{"compound": "YGaO3", "space_group": "R32, #155", "method": "DFT (PBEsol)", "mean atomic volume [Å³ per atom]": 12}
{"compound": "VWC", "space_group": "Pmn21", "method": "PET-OMat-S (machine-learned potential)", "mean atomic volume [Å³ per atom]": 12}
{"compound": "Hf3Zr3C4N2", "space_group": "P321, #150", "method": "DFT (PBEsol)", "mean atomic volume [Å³ per atom]": 12}
{"compound": "ZrCuSiAs", "space_group": "P4/nmm", "method": "DFT (r2SCAN)", "mean atomic volume [Å³ per atom]": 16}
{"compound": "Pd2AsP3", "space_group": "P1", "method": "DFT-LDA", "mean atomic volume [Å³ per atom]": 17}
{"compound": "ordered In0.5Ga0.5S", "space_group": "R3m, #160", "method": "DFT-LDA", "mean atomic volume [Å³ per atom]": 23}
{"compound": "TiTa3C3", "space_group": "R3m, #160", "method": "DFT-LDA", "mean atomic volume [Å³ per atom]": 12}
{"compound": "rocksalt PbTe", "space_group": "Fm-3m, #225", "method": "DFT (PBE)", "mean atomic volume [Å³ per atom]": 35, "experiment": "volume = 33.61 Å³/atom (298 K, diffraction)"}
{"compound": "L10 PdAu", "space_group": "P4/mmm", "method": "PET-OMat-S (machine-learned potential)", "mean atomic volume [Å³ per atom]": 17}
{"compound": "In6Ga4P6Sb3As", "space_group": "Pm, #6", "method": "DFT (PBE)", "mean atomic volume [Å³ per atom]": 27}
{"compound": "V2CoNiSiGe", "space_group": "I212121, #24", "method": "SevenNet-l3i5 (machine-learned potential)", "mean atomic volume [Å³ per atom]": 14}
{"compound": "hcp Y", "space_group": "P63/mmc", "method": "MACE-MPA-0 (machine-learned potential)", "mean atomic volume [Å³ per atom]": 32, "experiment": "volume = 33.18 Å³/atom (diffraction)"}